Simulation summary

At the GGA-PBEsol level, hexagonal Nb3Co3Ge2Si in #189 shows a net magnetization of 0.16 Bohr magnetons per atom.
According to rev-vdW-DF2, hexagonal WCrS4 in #187 has a mean atomic volume of 17.0 A^3/atom.
According to DFT-LDA, γ-MoC in P-6m2 (at 12 GPa) has an electronic DOS in a window of about ±0.2 eV centered on the Fermi energy of 0.202 states/eV per atom and a ⟨vF⟩ of 5.937 10⁵ m/s.
According to DFT-LDA, beta-HGaO2 (remark: doubtful: it includes the strain energy of another functional's geometry) has a heat of formation of -1.88 eV/atom. When HGaO2 (Pnma) is measured, the formation enthalpy is -705.1 kJ/mol, or -1.827 eV/atom (powder, from solubility measurements and heat-capacity entropy).
According to DFT-LDA, orthorhombic Co2NiAg in #25 has an electronic DOS in a window of about ±0.2 eV centered on the Fermi energy of 1.210 states/eV per atom, a ⟨vF⟩ of 2.290 10⁵ m/s, a spin polarisation of the electronic states near the Fermi level of -71.06 % and a largest local spin magnetic moment μ_spin of 1.649 μB.
At the GGA-PBEsol level, trigonal Na2PO8Cl in #143 (ε_[0001] = +1.5%, uniaxial) shows a ⟨ε⊥⟩ of -0.933 %.
According to GGA-PBE, rhombohedral KNaP2O6 in #146 (remark: doubtful: the result may have an error that comes from the set-up or the analysis) has a mean first-shell distance at the P site of 1.736 Å.
At the GGA-PBE level, HfZrO4 in P-4m2 (+3% uniaxial strain along [110]) shows an electron band mass of 0.83 mₑ.
According to GGA-PBEsol, CsCl-type TiAu has a net magnetization of 0.38 Bohr magnetons per atom.
According to SCAN, an isolated sheet of ordered InSe0.75S0.25 (biaxially strained in plane by +2.4%) (remark: doubtful) has an EA of 4.65 eV.
At the GGA-PBEsol level, trigonal RhCo in #156 shows a Drude ħω_p (c-axis component) of 4.358 eV, a (ρλ)_avg over directions of 6.189 10⁻¹⁶ Ω m², a basal-plane resistivity scaling figure of merit (ρ0λ) of 5.254 10⁻¹⁶ Ω m² and a ρ × λ parallel to the c axis of 9.604 10⁻¹⁶ Ω m².
According to GGA-PBE, monoclinic SnWO5 in #6 has a lowest optical-branch frequency at the BZ center (negative for an imaginary mode) of -121.2 cm⁻¹.